Formation energy, by material and method

Cu2ZnSnS4 (I-4)
- calculated, r2SCAN: -0.576 eV/atom
- calculated, PBE: -0.465 eV/atom
- calculated, PBE0: -0.599 eV/atom
- lab: -468 kJ/mol, or -0.606 eV per atom (formation enthalpy, at 298 K, by reaction calorimetry from simple sulphides)

IrGa3 (P42/mnm)
- calculated, PBEsol: -0.363 eV/atom
- calculated, r2SCAN: -0.375 eV/atom
- calculated, the RPA on formation and cohesion (on r²SCAN's orbitals): -0.372 eV/atom
- lab: -165 kJ/mol, or -0.427 eV/atom (formation enthalpy, 298 K, direct synthesis calorimetry)

TaCl5 (C2/m)
- calculated, revPBE+D3: -1.451 eV/atom
- calculated, LDA: -1.554 eV/atom
- calculated, PBEsol: -1.411 eV/atom
- lab: -859 kJ/mol, or -1.484 eV/atom (formation enthalpy, monoclinic, 298 K)
- lab: -205.05 kcal/mol, or -1.482 eV/atom (formation enthalpy, 298 K, chlorination calorimetry)
- lab: -857 kJ/mol, or -1.48 eV/atom (formation enthalpy, 298 K)

CH3O3 (P21/c)
- calculated, r²SCAN+D3(BJ)-ATM: -1.086 eV/atom
- calculated, r²SCAN+rVV10: -1.087 eV/atom
- calculated, rVV10: -1.09 eV/atom
- lab: -1426 kJ/mol for C2H6O6, or -1.056 eV/atom (formation enthalpy, 298 K, combustion calorimetry)